When PdGe (space group P213) is calculated with MACE-MPA-0 (machine-learned potential), the mean atomic volume is 16 A^3/atom. In experiments on PdGe (Pnma), the volume is 15.75 Å³/atom (diffraction).
When Y₃Sc₄N₇ (space group C2/m) (C2/m-type order, 52% pairs of dissimilar atoms) is calculated with PBE, the mean atomic volume is 13 A^3/atom.
We ran PET-OMAD-S (machine-learned potential) on Ba₂HfZrTe₆ (space group P-3m1) (at p = 3 GPa) and found that its mean atomic volume is 30 A^3/atom.
When WFe₂Al (space group Fm-3m) is calculated with PBE (remark: not the ground state), the mean atomic volume is 13 A^3/atom.
When ZnTi₂P₂Cl₂ (space group Cm) is calculated with PBEsol, the mean atomic volume is 19 A^3/atom.
When LaH3O3 (space group P63) is calculated with PBEsol, the mean atomic volume is 10 A^3/atom.
We ran r2SCAN on δ-WN (space group P-6m2) (+1.5% biaxial strain in the (0001) plane) and found that its mean atomic volume is 10 A^3/atom. As measured, unstrained WN (P-6m2) has a volume of 10.23 Å³/atom (diffraction).
When willemite-II Si₃N₄ (space group I-43d) is calculated with GFN1-xTB (tight binding), the mean atomic volume is 10 A^3/atom. In experiments on Si3N4 (P63/m), the volume is 10.40 Å³/atom (295 K, diffraction).
When Ti5VO10 (space group Amm2) (+2% biaxial strain in the (001) plane) is calculated with CHGNet 0.3.0 (machine-learned potential), the mean atomic volume is 12 A^3/atom.
We ran CHGNet 0.3.0+D3(BJ) (machine-learned potential) on 4H-SnS2 (space group P63mc) (+1.6% biaxial strain in the (0001) plane) and found that its mean atomic volume is 23 A^3/atom.
When AgNiAl (space group R3m) is calculated with SevenNet-l3i5 (machine-learned potential), the mean atomic volume is 15 A^3/atom.
When SiGe7 (space group Pmm2) is calculated with Tersoff (force field), the mean atomic volume is 22 A^3/atom.
When PdNiSi4 (space group R-3m) (at 2.5 GPa) is calculated with PBE, the mean atomic volume is 15 A^3/atom.
We ran PBE on tetragonal ZrOS (under biaxial strain of +2% in the (001) plane) and found that its mean atomic volume is 14 A^3/atom. Experiment gives unstrained ZrOS (P213) a volume of 15.40 Å³/atom (diffraction).
We ran CHGNet 0.3.0 (machine-learned potential) on Fe₅Co₃ (space group Im-3m) (under biaxial strain of +1.5% in the (111) plane) and found that its mean atomic volume is 12 A^3/atom.
When CuPt-ordered In₂AsSb (under biaxial strain of -0.8% in the (11-20) plane) is calculated with LDA, the mean atomic volume is 31 A^3/atom.
When Sr₂PtSO₆ (space group C2/m) is calculated with PBEsol, the mean atomic volume is 14 A^3/atom.
We ran PBEsol on Pd₂NiB₃ (space group Cmcm) (uniaxially strained by +2% along [010]) and found that its mean atomic volume is 9 A^3/atom.
We ran PET-OMAD-S (machine-learned potential) on PdCu₅ (space group C2/m) (under biaxial strain of -0.8% in the (010) plane) and found that its mean atomic volume is 12 A^3/atom.
We ran PBEsol on BaCoAgIn₂ (space group I4mm) and found that its mean atomic volume is 24 A^3/atom.
We ran EAM (force field) on FePt₂Ni₉ (space group Cmmm) and found that its mean atomic volume is 11 A^3/atom.
We ran LDA on 1T-TaS2 (space group P-3m1) (-1% uniaxial strain along [1-100]) and found that its mean atomic volume is 18 A^3/atom. As measured, unstrained TaS2 (Fmm2) has a volume of 35.06 Å³/atom (diffraction).
We ran PBEsol on Cd₃SnS₂Te₂ (space group P4/mmm) (at p = 2 GPa) and found that its mean atomic volume is 24 A^3/atom.
We ran SevenNet-0 (machine-learned potential) on Ta₂Si (space group I4/mcm) and found that its mean atomic volume is 16 A^3/atom.